Computed values

With r2SCAN shifted to the HSE06 gap, we obtain for TlAgTiF6 (space group P3) a direct absorption onset at α = 1 μm⁻¹ of 4.82 eV, a theoretical absorption onset relative to the band gap of 0.13 eV, a direct absorption onset at α = 10 μm⁻¹ of 4.85 eV, an optical absorption coefficient for vertical transitions at a wavelength of 589 nm of 0.00 per μm and a photovoltaic efficiency limit of a 0.5 μm film from direct optical transitions of 0.0 %. With r2SCAN + spin-orbit coupling, we obtain for triclinic Co₄Ni₇Ir (space group No. 2) a magnetocrystalline anisotropy coefficient of 1.68 MJ/m³, a magnetic anisotropy ΔE of 0.13 meV per magnetic atom, a μ₀H_K of 3.6 T, a magnetic hardness parameter of 1.24 and a BH_max limit of 275 kJ/m³. Calculations on tetragonal Mn₂NiIr (space group No. 119) with DFT-r2SCAN yield a magnitude of the Ir quadrupole coupling constant of 99.3 MHz and a frequency of the uppermost Ir NQR line of 51.1 MHz. Measurements on RbCoF3 (Pm-3m) find a refractive index of 1.504 (powder, at 589 nm, grain immersion) and an electronic permittivity of 2.18 (infrared reflectivity fit). Calculations on orthorhombic rubidium cobalt fluoride (RbCoF₃) (space group No. 63) with r2SCAN+U shifted to the HSE06 gap yield a long-wavelength refractive index of 1.52, a high-frequency dielectric constant of 2.31, a refractive index at 589 nm of 1.53, a zero-frequency electronic birefringence Δn(0) of 0.005, a birefringence at 589 nm of 0.005 and an Abbe no. of 76. With DFT-r2SCAN, we obtain for the 193Ir Mössbauer spectrum of orthorhombic Fe₁₄IrGe (space group No. 65) a quadrupole splitting (QS) at the Ir site of 3.44 mm/s, an electric field gradient V_zz at Ir of 22.1 ×10²¹ V/m² and an EFG asymmetry parameter η at the Ir site of 0.21. Calculations on the GaSb(110)/LaYO₃(001) heterojunction with r2SCAN+rVV10 with HSE06 band edges yield a hole barrier from the film into the substrate of 2.97 eV and an electron barrier from the substrate into the film of -2.71 eV. Calculations on positive charge carriers (holes) in monoclinic LaAgSnTe₃ (space group No. 11) with r2SCAN + spin-orbit coupling (remark: The undoped crystal's own electrons and holes change the coefficient by 10 μV/K or more up to 10¹⁸ per cm³ at 900 K, and the second set's often at heavier doping and lower temperature too. Those values hang on the gap, and on giving electrons and holes the same relaxation time. r2SCAN usually makes a gap too narrow. HSE06 gives these bands a gap of 1.11 eV) yield a Seebeck coefficient at 300 K and a carrier concentration of 1e+21 cm⁻³ of 23 μV/K. Calculations on a Ge interstitial in orthorhombic magnesium germanium nitride (space group No. 33) (at the chemical potential limit most favorable to the defect) with r2SCAN with HSE06 band edges (remark: further charges may be stable) yield a formation energy at the VBM for charge state +4 of -1.85 eV and a formation energy at the VBM for charge state +3 of 0.50 eV. Calculations on monoclinic MnAsF₂ (space group No. 11) with r2SCAN+U+rVV10 yield a density-of-states mass m_d* for holes of 2.9 m_0, an effective density of states for holes at T = 300 K of 1.3e+20 cm^-3 and an E(VB) − E(VB−1) in the spin channel of the valence-band maximum of 0.00 eV. Calculations on orthorhombic La₂Pt₃Ga₅ (space group No. 72) with DFT-r2SCAN yield an EFG asymmetry parameter η at the La site of 0.44. With DFT-r2SCAN, we obtain for RuAuAl2 (space group P4/mmm) a magnitude of the Au quadrupole coupling constant of 287 MHz and a frequency of the uppermost Au NQR line of 144 MHz. With DFT-r2SCAN, we obtain for double perovskite LiPr₂OsO₆ an EFG asymmetry parameter η at the Li site of 0.30, an electric field gradient V_zz at Os of 2.59 ×10²¹ V/m² and an EFG asymmetry parameter η at the Os site of 0.87. With DFT-r2SCAN, we obtain for BaAuInSn2 (space group I4mm) an electric field gradient V_zz at Au of -6.20 ×10²¹ V/m² and an EFG asymmetry parameter η at the Au site of 0.00. With r2SCAN + spin-orbit coupling, we obtain for holes in Sr3(BO3)P (space group P63/mmc) a largest ratio of power factor to scattering time at 900 K of 56 ×10¹⁰ W/(m K² s). Calculations on 4H-SiC with an Al₀.₉Ga₀.₁O₁.₅ overlayer with DFT-r2SCAN (remark: a learned potential made the glass) yield a volumetric mass density of the gate dielectric of 3.172 g/cm^3 and an electronic contribution to the insulator's dielectric constant of 2.747. Calculations on CaCuO2 (space group Cmcm) with r2SCAN shifted to the HSE06 gap yield an Abbe no. of 12. With DFT-r2SCAN, we obtain for the 193Ir Mössbauer spectrum of hexagonal IrPtZn₄Ge₂ (space group No. 187) a quadrupole splitting (QS) at the Ir site of 0.34 mm/s, an electric field gradient V_zz at Ir of 2.23 ×10²¹ V/m² and an EFG asymmetry parameter η at the Ir site of 0.00. With PBE0, we obtain for a complex of a Sr-for-La substitution and a Mg-for-Al substitution in rhombohedral LAO (remark: the host may rearrange around Mg_Al–Sr_La(+1); a level of Mg_Al–Sr_La may be missing) a pairing energy ((Mg_Al-Sr_La)⁺ from Mg_Al⁺ + Sr_La⁰, positive if bound) of 0.46 eV. With r2SCAN+rVV10, we obtain for orthorhombic Sr₂LaIr (space group No. 38) a magnitude of the Ir quadrupole coupling constant of 255 MHz and a frequency of the uppermost Ir NQR line of 130 MHz. With DFT-HSE06, we obtain for S on a lattice site in diamond cubic silicon (remark: further charges may be stable) a ZPL energy for electron capture by the +2 charge state of 0.72 eV, a structural relaxation energy after a defect of charge +2 captures an electron of 0.09 eV, an average vibrational quantum for electron capture by a centre of charge +2 of 41 meV, an emission peak energy for radiative electron capture in charge state +2 of 0.63 eV and a FWHM at 300 K of the luminescence from electron capture by a centre of charge +2 of 0.18 eV. Calculations on a Mn-for-Zn substitution in tetragonal CdZn₃Se₄ (space group No. 115) (2f site at (0.5, 0.5, 0.26), at the chemical potential limit giving the lowest defect formation energy) with r2SCAN+rVV10 with HSE06 band edges yield a defect formation energy at mid-gap of 0.11 eV. With DFT-r2SCAN, we obtain for tetragonal Ca₅Ga₃ (space group No. 140) a Δa/a_0 in percent at a ΔV/V_0 of 1% of 0.30 and a percent change in lattice parameter c per 1% change in volume of 0.40. With DFT-r2SCAN, we obtain for Li2Sn(OH)6 (space group P21/c) (at 300 K) a thermal diffusivity α (lattice only) of 1.9 mm²/s and a C_v-weighted anharmonic phonon linewidth as % of frequency of 2.5. Calculations on Pb9TiO11 (space group P4) with r2SCAN+rVV10 and r2SCAN yield a hole-polaron mass m_pol of 3.5 m_0. Calculations on tetragonal Mn₄Ir₂GaSi (space group No. 115) with r2SCAN + spin-orbit coupling yield a magnetocrystalline anisotropy coefficient of 3.06 MJ/m³ and a magnetic anisotropy ΔE of 0.51 meV per magnetic atom. With r2SCAN with HSE06's shift, we obtain for amorphous arsenic-antimony-tellurium (13 at.% As, 10 at.% Sb and 77 at.% Te) a theoretical Tauc-plot optical bandgap of 0.654 eV. With DFT-r2SCAN, we obtain for KNiIO6 (space group P312) a root-mean-square displacement of oxygen along the c axis at 298 K of 0.100 angstrom and a r.m.s. amplitude of thermal vibration of O transverse to the c-axis at T = 298 K of 0.085 angstrom. With r2SCAN with HSE06 band edges, we obtain for a vanadium-for-Ti substitution in monoclinic Al₄TiO₈ (space group No. 12) a PL FWHM (300 K, hole capture, initial charge 0) of 0.70 eV. With r2SCAN + spin-orbit coupling, we obtain for FeCo3B4 (space group Pm) an orbital moment per Fe atom for M ∥ [1 0 0.34] of 0.028 μ_B and an orbital moment per Fe atom for M ∥ [−0.58 0 1] of 0.020 μ_B. With DFT-r2SCAN, we obtain for amorphous As7S73Te20 a static k value of 7.747. With r2SCAN with HSE06 band edges, we obtain for V on Mg's site in MgSO4 (space group Cmcm) a transition level ε(2+/+) measured from the VBM of 1.08 eV, a transition level ε(2+/+) measured down from the CBM of 6.71 eV, a transition level ε(+/0) measured from the VBM of 3.28 eV and a transition level ε(+/0) measured down from the CBM of 4.51 eV. With r2SCAN + spin-orbit coupling, we obtain for SrMnIrAs2 (space group I-4m2) an orbital magnetic moment of manganese with spins along the b axis of 0.038 μ_B, an orbital magnetic moment of arsenic with spins along the b axis of 0.009 μ_B, an orbital moment per Mn atom for M ∥ [1 0 −0.02] of 0.047 μ_B and an orbital moment per As atom for M ∥ [1 0 −0.02] of 0.007 μ_B.